Computed values

ordered Hf$_{0.5}$Zr$_{0.5}$Rh$_{2}$ [F$\bar{4}$3m] | HSE06 | volume: 16.1 Å³ per atom
Li2InGaTe4 [I-4] | r2SCAN+D3(BJ) | volume: 30.9 Å³ per atom
Ba$_{3}$SrTaNbO$_{9}$ [P3m1] | BEEF-vdW | volume: 16.2 Å³ per atom
NTe2O [P-1] | r2SCAN+D3(BJ) | volume: 20.0 Å³ per atom
V$_{8}$Ir [I4/mmm] | r2SCAN+SOC | volume: 13.2 Å³ per atom
Sc$_{2}$Mg [Cmcm] | r2SCAN+SOC | volume: 23.9 Å³ per atom
CaPdAs$_{2}$O$_{6}$ [R3] | r2SCAN | volume: 15.3 Å³ per atom
thortveitite-type indium pyrosilicate | r2SCAN | volume: 12.0 Å³ per atom; vs measured: volume 11.89 Å³/atom (300 K, diffraction)
YHfPtPd [F$\bar{4}$3m] | r2SCAN | volume: 19.6 Å³ per atom
RuIrGa$_{2}$ [P4/mmm] | PBEsol | volume: 13.5 Å³ per atom
AgInSeTe [I2$_{1}$2$_{1}$2$_{1}$] | BEEF-vdW | volume: 32.9 Å³ per atom
CuAl$_{7}$ [C2/m] | PET-OMat-S (machine-learned potential) | volume: 15.7 Å³ per atom
TiCuB [Cmcm], biaxial ε$_{∥}$ = -2.25%, (001) plane | r2SCAN+D3(BJ) | volume: 10.3 Å³ per atom
V$_{2}$Ru$_{3}$ [I4/mmm] | HISS | volume: 13.2 Å³ per atom
SrAgO$_{2}$ [P4/mmm] | PET-OMAD-S (machine-learned potential) | volume: 14.5 Å³ per atom
Ag$_{2}$CuSbSe$_{4}$ [I$\bar{4}$2m] | HSE06 | volume: 26.2 Å³ per atom